GaPt₅Zn₄(101) [#123] (slab thickness = 8.4 Å) was studied in HSE06 (remark: doubtful: it includes the strain energy of another functional's geometry), where its surface energy γ equals 1.7 J/m².

Within revTPSS, an oxygen-for-carbon substitution in AlCTaZr [#186] (dopant: O, 25%) is found to have a density of states N(E) averaged over approximately EF ± 0.4 eV of 0.322 states/eV per atom.

Within r2SCAN, Cu₄In₅PbTi₆ [#38] (remark: doubtful: the cell and its end members may not have kept one structure) is found to have a ΔH_mix relative to Ti₃Cu₂In₃ (P-62m) and Ti₃Cu₂Pb₃ (P-62m) of -5.537 meV/atom.

Within BEEF-vdW, AsSc₄Se₄(001) [#87] (slab thickness = 8.1 Å) is found to have a density of states N(E) averaged over approximately EF ± 0.2 eV of 0.381 states/eV per atom.

A sheet of Sb3Se4 [C2/m] (1 layer) was studied in BEEF-vdW, where its electron work function equals 4.9 eV.

Within LDA, a silver-for-mercury substitution in HgS₃Zn₂ [#4] (1-in-4 replacement) is found to have a theoretical width of the largest electronic gap close to EF of 0.689 eV and a theoretical energy gap between occupied and unoccupied states of 0.000 eV.

A cesium-for-francium substitution in AgAsBr₆Fr₂ [#225] (1-in-8 replacement) was studied in r2SCAN, where its ΔE_sub equals -0.1 eV.

Within r2SCAN, FeNi₆Pt₅ [#71] is found to have an enthalpy of formation of -0.1 eV per atom.

Ba₂NiPt(11-20) [#160] (slab thickness = 4.3 Å) was studied in HSE06, where its density of states N(E) averaged over approximately EF ± 0.2 eV equals 0.614 states/eV per atom, its spin polarisation in the vicinity of the Fermi level equals -4.74 % and its maximum atom-resolved spin moment equals 0.888 Bohr magnetons.

ordered AgBS₀.₅Se₁.₅(100) [#5] (slab thickness = 9.0 Å) was studied in PBEsol, where its surface energy γ equals 0.5 J/m².

Within LDA, a sheet of HfS2 [R-3m] (3 layers) is found to have an ionisation energy of 6.5 eV.

A gallium-for-cobalt substitution (next to 1 Cu, 1 In and 6 Sb) in Co₂Cu₂In₃Sb₃ [#156] (1-in-6 replacement) was studied in HSE06 (remark: doubtful: it includes the strain energy of another functional's geometry), where its ΔE_sub equals 0.0 eV.

Within PBEsol, a (110)-oriented film of CaPtZn₃ (~10 Å thick ({112} of the parent tetragonal lattice), outermost Ca replaced by Li) is found to have a density of states N(E) averaged over approximately EF ± 0.2 eV of 0.370 states/eV per atom.

Within r2SCAN, a neutral boron vacancy (next to 3 P and 1 Sb) in AsB₄PSb₂ [#160] (32-atom simulation cell) is found to have a theoretical width of the largest electronic gap close to EF of 0.230 eV and a theoretical energy gap between occupied and unoccupied states of 0.000 eV.

Ba2Sr3SnS6 [C2] was studied in PBEsol, where its average volume per atom equals 28 Å³/atom.

Within GAM, Mo₄VW₈(10-11) [#166] (slab thickness = 11.4 Å) is found to have a density of states N(E) averaged over approximately EF ± 0.2 eV of 0.748 states/eV per atom.

Within HSE03, Ag₂AlBSe₄(100) [#82] (slab thickness = 11.5 Å) is found to have an EA of 4.7 eV.

Within HSE06, Ba substituting for Nb in Cu3Nb2O8 [P-1] (1 in 4) (remark: not the ground state) is found to have a theoretical width of the largest electronic gap close to EF of 2.106 eV, a theoretical energy gap between occupied and unoccupied states of 2.106 eV, a net magnetic moment of the simulation cell (spin only) of 3 Bohr magnetons and a maximum atom-resolved spin moment of 0.753 Bohr magnetons. Measurements on Cu3Nb2O8 (P-1) find a band gap of 2.5 eV (film, 145 nm, 295 K, UV-vis absorption edge).

Si₃TaTi₂(100) [#10] (slab thickness = 5.6 Å) was studied in PBEsol, where its electron work function equals 3.6 eV.

Within HSE06, a neutral P vacancy (site 6 of 6) in Ga7P6As [Cm] (28-atom cell) is found to have a theoretical width of the largest electronic gap close to EF of 0.733 eV and a theoretical energy gap between occupied and unoccupied states of 0.000 eV.

A calcium-for-silver substitution (site 2 of 2) in silver thiophosphate (Ag₃PS₄) [#31] (1-in-12 replacement) was studied in PBEsol, where its ΔE_sub equals -2.2 eV.

Within r2SCAN, a neutral cesium vacancy (site 1 of 2) in ordered Cs₀.₇₅K₀.₂₅Cl [#65] (32-atom simulation cell) is found to have an average displacement of first-nearest-neighbor atoms away from the defect site of 0.244 Å and a maximum atomic displacement in the host lattice of 0.253 Å.

Within WC, RuV₈(110) [#139] (slab thickness = 18.8 Å) (remark: doubtful: it includes the strain energy of another functional's geometry) is found to have a surface energy γ of 3.1 J/m².

CuLa₃Se₇Sn [#173] was studied in HSE06, where its theoretical width of the largest electronic gap close to EF equals 2.201 eV and its theoretical energy gap between occupied and unoccupied states equals 2.201 eV.

Within TASK, Fr₂I₄Sn(001) [#139] (slab thickness = 9.6 Å) is found to have an ionisation energy of 4.2 eV.

Within GAM, an iron-for-silver substitution in orthorhombic AgCNS (1-in-8 replacement) (remark: doubtful: it includes the strain energy of another functional's geometry) is found to have a ΔE_sub of 1.4 eV.

Within r2SCAN, an antimony-for-cadmium substitution (site 1 of 2) in Cd₂Te₇Zn₅ [#160] (1-in-6 replacement) (remark: doubtful: the moment doesn't fit the electron count, so bands are partly filled on this k-mesh) is found to have a theoretical width of the largest electronic gap close to EF of 0.424 eV and a theoretical energy gap between occupied and unoccupied states of 0.000 eV.

chalcopyrite cadmium tin arsenide [#122] was studied in PBEsol, where its enthalpy of formation equals -0.1 eV per atom. As measured, it has a formation enthalpy of -60.7 kJ/mol.

The (010) surface of LaAsS [Pnma] (9.8 Å film) was studied in PET-OMat-S (machine-learned potential), where its surface energy γ equals 1.1 J/m².

The (010) surface of Ti2Ni2GeSi [Pmc21] (14.0 Å film) was studied in PBEsol, where its electron work function equals 4.0 eV.

Within r²SCAN+rVV10, Se₅TaTeZr₂ [#8] is found to have an average volume per atom of 25 Å³/atom.

Within MS-PBEl, a neutral interstitial hydrogen atom in Ge₂HfO₈Sn [#44] (36-atom simulation cell) is found to have a theoretical width of the largest electronic gap close to EF of 1.979 eV and a theoretical energy gap between occupied and unoccupied states of 0.000 eV.